Computed values

| crystal | symmetry | theory | remark | result | observed |
|---|---|---|---|---|---|
| W3Mo4Mn | Im-3m | r2SCAN meta-GGA | - | largest atomic moment 3.25 μB; magnetisation 0.23 T; size of the spin polarisation at Fermi level 3 %; lead of parallel spins over the best other order 141 meV per magnetic atom | - |
| Li₂CuO₂ | C2/m | HSE06 hybrid DFT | the magnetic order is undecided | largest atomic moment 0.71 μB; magnetisation 0.00 T | Li2CuO2 (Immm): ordered moment = 0.92 μB (for Cu, very low temperature), saturation moment per atom = 0.198 μB (single crystal, in a saturating field, 1.45 K, pulsed-field magnetization to 60 T) |
| Mn₂Zr₃O₈ | P4₃32 | r2SCAN+U | - | largest atomic moment 4.07 μB; magnetisation 0.00 T; lead of parallel spins over the best other order -7 meV per magnetic atom | - |
| CuHf₂O₅ | P2₁ | r2SCAN meta-GGA | - | largest atomic moment 0.66 μB; magnetisation 0.00 T; lead of parallel spins over the best other order -41 meV per magnetic atom | - |
| VNi3P3 | P21/m | r2SCAN+rVV10 | - | largest atomic moment 0.76 μB; magnetisation 0.00 T; size of the spin polarisation at Fermi level 0.00 %; lead of parallel spins over the best other order -7 meV per magnetic atom | - |
| Sc₂TiSi | P4₂/n | r2SCAN meta-GGA | - | largest atomic moment 1.20 μB; magnetisation 0.00 T; size of the spin polarisation at Fermi level 0.00 %; lead of parallel spins over the best other order -92 meV per magnetic atom | - |
| TiGaSn | P4/nmm | r2SCAN meta-GGA | the magnetic order is undecided | largest atomic moment 0.27 μB; magnetisation 0.07 T; size of the spin polarisation at Fermi level 29 %; lead of parallel spins over the best other order 4 meV per magnetic atom | - |
| Ru₂SiO₇ | C222₁ | r2SCAN+rVV10 | - | largest atomic moment 1.15 μB; magnetisation 0.00 T | - |
| NiPd₂O₃ | Pm | r2SCAN meta-GGA | - | largest atomic moment 1.62 μB; magnetisation 0.00 T; size of the spin polarisation at Fermi level 0.00 %; lead of parallel spins over the best other order -108 meV per magnetic atom | - |
| CaCoCrWSe₆ | P1 | r2SCAN meta-GGA | the magnetic order is undecided | largest atomic moment 2.97 μB; magnetisation 0.09 T; size of the spin polarisation at Fermi level 39 %; lead of parallel spins over the best other order -11 meV per magnetic atom | - |
| Bi₂CrS₄ | P6₃/mmc | r2SCAN+rVV10 | the magnetic order is undecided | largest atomic moment 3.16 μB; magnetisation 0.00 T; size of the spin polarisation at Fermi level 0.00 %; lead of parallel spins over the best other order -2 meV per magnetic atom | - |
| Ba4YZnRuMoO12 | Pmmn | r2SCAN+U+rVV10 | - | largest atomic moment 1.55 μB; magnetisation 0.00 T; lead of parallel spins over the best other order -26 meV per magnetic atom | - |
| Al₂RuO₆ | P321 | r2SCAN meta-GGA | - | largest atomic moment 1.20 μB; magnetisation 0.28 T; size of the spin polarisation at Fermi level 100 %; lead of parallel spins over the best other order 12 meV per magnetic atom | - |
| YFeO₃ | R3m | r2SCAN meta-GGA | - | largest atomic moment 3.70 μB; magnetisation 0.00 T; lead of parallel spins over the best other order -211 meV per magnetic atom | YFeO3 (orthoferrite, Pnma): saturation magnetisation = 0.0105 T (single crystal) |
| CaTa₂Ni₄ | I4/mmm | r2SCAN meta-GGA | the magnetic order is undecided | largest atomic moment 0.33 μB; magnetisation 0.04 T; size of the spin polarisation at Fermi level 9 %; lead of parallel spins over the best other order 0.0 meV per magnetic atom | - |
| BePtSe₃ | P3m1 | r2SCAN+rVV10 | the magnetic order is undecided | largest atomic moment 0.13 μB; magnetisation 0.01 T; size of the spin polarisation at Fermi level 30 % | - |
| CoGaGe₂ | Cmcm | r2SCAN meta-GGA | - | largest atomic moment 0.53 μB; magnetisation 0.07 T; size of the spin polarisation at Fermi level 5 %; lead of parallel spins over the best other order 4 meV per magnetic atom | - |
| NiCr₂ZrO₆ | Pc | r2SCAN+U | - | largest atomic moment 2.42 μB; magnetisation 0.46 T; lead of parallel spins over the best other order -37 meV per magnetic atom | - |
| Cu₂OsSbO₆ | R-3 | r2SCAN+U | - | largest atomic moment 1.23 μB; magnetisation 0.00 T; lead of parallel spins over the best other order -26 meV per magnetic atom | - |
| Ga₂TiO₂ | C222₁ | r2SCAN meta-GGA | the magnetic order is undecided | largest atomic moment 0.50 μB; magnetisation 0.02 T; size of the spin polarisation at Fermi level 18 %; lead of parallel spins over the best other order 0.0 meV per magnetic atom | - |
| OsNbO₄ | Pca2₁ | r2SCAN meta-GGA | - | largest atomic moment 0.39 μB; magnetisation 0.00 T; lead of parallel spins over the best other order -58 meV per magnetic atom | - |
| Sc₃ZrN | P6₃/mmc | r2SCAN meta-GGA | the magnetic order is undecided | largest atomic moment 0.36 μB; lead of parallel spins over the best other order -3 meV per magnetic atom | - |
| TiMo₂Te₄ | P-1 | r2SCAN+rVV10 | the magnetic order is undecided | largest atomic moment 1.36 μB; magnetisation 0.00 T; lead of parallel spins over the best other order -2.5 meV per magnetic atom | - |
| FeCo₂Pt₃ | Cmmm | r2SCAN meta-GGA | - | largest atomic moment 3.38 μB; magnetisation 1.21 T; size of the spin polarisation at Fermi level 56 %; lead of parallel spins over the best other order 9 meV per magnetic atom | - |